Calculated properties

| Formula | Space group | Theory | Remark | Volume [Å³/atom] | measured |
|---|---|---|---|---|---|
| scandium selenide (Sc$_{2}$Se) | I4/mmm | PBEsol | - | 18.7 | - |
| FeCo$_{4}$Pd$_{3}$Pt$_{3}$Cu | Pm | MACE-MPA-0 (machine-learned potential) | - | 13.6 | - |
| Ca4Pt2Pd | R-3m | PBEsol | - | 23.2 | - |
| La$_{2}$Ag$_{3}$Cu intermetallic | Pmm2 | r²SCAN | - | 23.9 | - |
| lanthanum zinc silicide (LaZnSi) | P6$_{3}$/mmc | PBEsol | - | 21.7 | - |
| strontium magnesium carbide (Sr$_{3}$MgC$_{8}$) | Cm | PBEsol | - | 17.2 | - |
| hafnium selenide (HfSe) | I4$_{1}$md | PBEsol | - | 18.8 | - |
| lanthanum scandium platinum oxide (LaScPt$_{2}$O$_{8}$) | P$\bar{1}$ | SevenNet-l3i5 (machine-learned potential) | doubtful: it relaxed to a cell whose proportions differ from the given one's by over 8% | 14.2 | - |
| hafnium molybdenum nitride (Hf$_{3}$MoN$_{4}$) | C2/m | PBEsol | - | 11.0 | - |
| RuNi$_{3}$SiGe | Pm | PBEsol | - | 11.8 | - |
| HfTi$_{2}$S$_{3}$Se$_{3}$ | Cm | BEEF-vdW | - | 23.7 | - |
| Tl$_{2}$LiAgBr$_{2}$Cl$_{2}$ | Pmm2 | HSE06 | - | 29.4 | - |
| Ti$_{5}$V$_{3}$Cr$_{16}$ intermetallic | P$\bar{4}$3m | MACE-MPA-0 (machine-learned potential) | - | 13.2 | - |
| ordered Sn$_{0.5}$Ge$_{3.5}$C | I$\bar{4}$m2 | PET-OMAD-S (machine-learned potential) | - | 18.9 | - |
| potassium lithium lanthanum iodide (KLi$_{2}$LaI$_{6}$) | R3 | PBEsol | - | 37.2 | - |
| lanthanum silver copper germanide (LaAgCuGe$_{2}$) | I$\bar{4}$m2 | PBEsol | - | 19.0 | - |
| Cs$_{2}$GeCl$_{5}$Br | I4mm | PBEsol | - | 30.4 | - |
| ordered Mo$_{0.25}$W$_{0.75}$Au$_{2}$ | Imm2 | PBEsol | - | 16.3 | - |
| LiBiF4 | I41/a | HSE06 | - | 13.1 | volume = 13.25 Å³/atom (diffraction) |
| bismuth tungstate (Bi$_{2}$WO$_{6}$) | C2/m | PBEsol | - | 13.8 | volume = 14.40 Å³/atom (diffraction) |
| nickel gold tin antimonide (Ni$_{2}$AuSn$_{2}$Sb$_{2}$) | R$\bar{3}$m | MACE-MPA-0 (machine-learned potential) | - | 20.9 | - |
| Fe$_{3}$IrAl$_{4}$ intermetallic | P4/mmm | MACE-MPA-0 (machine-learned potential) | - | 12.3 | - |
| Ga$_{4}$PBi$_{3}$ | P$\bar{4}$3m | PBEsol+D3(BJ) | - | 27.5 | - |
| sodium silver carbide (NaAgC$_{2}$) | P4/mmm | HSEsol | - | 18.3 | - |
| Ga2BP3 | P3m1 | PBEsol | - | 17.2 | - |
| Hf3BSe3 | P21/m | SevenNet-l3i5 (machine-learned potential) | - | 20.0 | - |
| ytterbium silver mercury germanide (Yb$_{3}$Ag$_{2}$HgGe$_{3}$) | Amm2 | HSE12 | - | 22.2 | - |
| PbSn$_{2}$S$_{2}$Se | Cmc2$_{1}$ | PET-MAD-S 1.6 (machine-learned potential) | - | 27.8 | - |
| In4GaP2Sb3 | C2 | MACE-MPA-0 (machine-learned potential) | - | 30.7 | - |
| Ca$_{2}$Ag intermetallic | P$\bar{6}$2m | r²SCAN | - | 30.6 | - |
| ruthenium nickel aluminum germanide (Ru$_{4}$NiAl$_{3}$Ge$_{2}$) | C2/m | HSE06 | - | 12.9 | - |
| Ta2W3 | P4/mmm | PBEsol | - | 16.3 | - |